First-principles data

formula  space group  system  theory  calculated smallest valence-to-conduction band gap at the same k-point [eV]  experiment
(112̄0) rhombohedral Al₂In₃P₅ surface  No. 160  film thickness 8.1 Å  GGA-PBE  1.669  Al2In3P5 (alloy, P63mc): band gap 2.23 eV (nanostructure, 300 K, photoluminescence)